MACE-MPA-0 (machine-learned potential) predicts that AlInScN₃ (P3m1, trigonal) (remark: without LO-TO splitting) has an ω_max(Γ) of 615 cm^-1.

PBEsol predicts that ordered Sn₀.₂₅Si₀.₇₅ (Fmm2, orthorhombic) (biaxially strained by +1.5% in the (010) plane) (remark: without LO-TO splitting) has an ω_max(Γ) of 466 cm^-1.

PBE gives V₂CaO₆ (C2/m, monoclinic) (under 6 GPa pressure) (remark: without LO-TO splitting) an ω_max(Γ) of 908 cm^-1. In experiments on V2CaO6 (C2/m) at ambient pressure, the highest zone-centre phonon is 958 cm⁻¹ (powder, Raman spectroscopy).

SevenNet-0+D3(BJ) (machine-learned potential) predicts that BaAl2HfO6 (R32) (remark: without LO-TO splitting) has an ω_max(Γ) of 784 cm^-1.

PBE+D3(BJ) gives zinc-blende InP (F-43m) (+2% uniaxial strain along [111], other dimensions held) (remark: without LO-TO splitting) an ω_max(Γ) of 293 cm^-1. In the lab, unstrained InP (zincblende, F-43m) shows a highest zone-centre phonon of 308.2 cm⁻¹ (4.2 K, quoted from earlier work).

EAM (force field) gives B2 PtTi (under 9 GPa pressure) (remark: without LO-TO splitting) an ω_max(Γ) of 220 cm^-1.

revPBE+D3(BJ) predicts that cubic perovskite AlLaO₃ (biaxially strained by -1% in the (001) plane) (remark: without LO-TO splitting) has an ω_max(Γ) of 716 cm^-1.

EAM (force field) gives AlNiCo (P3m1, trigonal) (remark: doubtful: it relaxed to a cell whose proportions differ from the given one's by over 8%; without LO-TO splitting) an ω_max(Γ) of 268 cm^-1.

LDA predicts that Li5InN2Te (P4/mmm) (remark: without LO-TO splitting) has an ω_max(Γ) of 794 cm^-1.

EAM (force field) gives Pt₃Co₃Fe₂ (Fmmm, orthorhombic) (remark: without LO-TO splitting) an ω_max(Γ) of 257 cm^-1.

PBEsol predicts that GaIn₃Sb₂As₂ (P4̄m2, tetragonal) (remark: without LO-TO splitting) has an ω_max(Γ) of 226 cm^-1.

PBEsol gives reidite (ZrSiO₄) (I4₁/a, tetragonal) (biaxially strained by -1% in the (100) plane) (remark: without LO-TO splitting) an ω_max(Γ) of 890 cm^-1. In the lab, unstrained ZrSiO4 (I41/a) shows a highest zone-centre phonon of 887 cm⁻¹ (298 K, Raman).

PBE gives W₂Nb (I4/mmm, tetragonal) (biaxially strained by -1.6% in the (001) plane) (remark: without LO-TO splitting) an ω_max(Γ) of 244 cm^-1.

vdW-DF-cx gives InTe (P63/mmc) (remark: without LO-TO splitting) an ω_max(Γ) of 209 cm^-1.

MACE-MPA-0 (machine-learned potential) gives GaBNAs (P3m1, trigonal) (with the lattice vectors of GaBNP) (remark: without LO-TO splitting) an ω_max(Γ) of 684 cm^-1.

PET-OMat-S (machine-learned potential) predicts that Al₇P₃Sb₄ (Imm2, orthorhombic) (remark: without LO-TO splitting) has an ω_max(Γ) of 405 cm^-1.

PBEsol predicts that ZnNi₃ (Pm3̄m, cubic) (remark: without LO-TO splitting) has an ω_max(Γ) of 284 cm^-1.

LDA predicts that PbSiAs₂ (R3m, rhombohedral) (remark: without LO-TO splitting) has an ω_max(Γ) of 444 cm^-1.

PBEsol predicts that Cu₂Ga (I4/mmm, tetragonal) (remark: without LO-TO splitting) has an ω_max(Γ) of 199 cm^-1.

PET-OMat-S (machine-learned potential) predicts that Pd₂Ir₂Si₃Ge (Pm, monoclinic) (remark: without LO-TO splitting) has an ω_max(Γ) of 395 cm^-1.

PET-OMat-S (machine-learned potential) gives NiPt₂RuGe₄ (Pm, monoclinic) (remark: without LO-TO splitting) an ω_max(Γ) of 261 cm^-1.

SevenNet-l3i5 (machine-learned potential) gives MnCu3N (P4/mmm) (remark: not the ground state; without LO-TO splitting) an ω_max(Γ) of 726 cm^-1.

EAM (force field) predicts that B11 ZrAg (P4/nmm) (-1% biaxial strain in the (100) plane) (remark: without LO-TO splitting) has an ω_max(Γ) of 192 cm^-1.

PET-OMAD-S (machine-learned potential) gives InZn₂LiSe₄ (I4̄2m, tetragonal) (remark: without LO-TO splitting) an ω_max(Γ) of 389 cm^-1.